First-principles data

PBEsol run on TiZrHf6N2 [Fm-3m] finished: calculated band gap E_g = 0.0 eV
HSE06 run on GaCuZr4(101) slab [P4/mcc], 4.1 Å thick film finished: calculated band gap E_g = 0.0 eV
HSE06 run on cadmium fluoride(110) slab [P42/mnm], 18.1 Å thick film finished: calculated band gap E_g = 4.4 eV [observed: bulk CdF2 (Fm-3m): band gap 7.8 eV (an indirect gap, at an unstated temperature)]
r2SCAN run on PdMgCa(100) slab [Pnma], 14.5 Å thick film finished: calculated band gap E_g = 0.0 eV
PBE0 run on CdZnSi2As4 [C2] finished: calculated band gap E_g = 2.3 eV
HSE06 run on Bi2PtNi(11-20) slab [P-3m1], 6.4 Å thick film finished: calculated band gap E_g = 0.0 eV
HSE12s run on LaYCu4Si4 [Cmmm] finished: calculated band gap E_g = 0.0 eV
HSE06 run on Cs2CaI4 [I4/mmm] finished: calculated band gap E_g = 4.7 eV
LDA run on Pb2TeSe [Pmmm] (remark: doubtful: the gap is so narrow that the bands may be crossed or inverted) finished: calculated band gap E_g = 0.1 eV [observed: PbSe0.5Te0.5 (alloy, Fm-3m): band gap 0.3 eV (300 K, optical gap)]
HSE06 run on TlBeCl3(110) slab [C2/m], 20.4 Å thick film finished: calculated band gap E_g = 5.4 eV
HSE06+D3(BJ) run on Zr2TiSnTe8 [P2/m], sheet, 2 layers finished: calculated band gap E_g = 0.0 eV
HISS run on Al4Ni(110) slab [I4/mmm], 3.9 Å thick film finished: calculated band gap E_g = 0.0 eV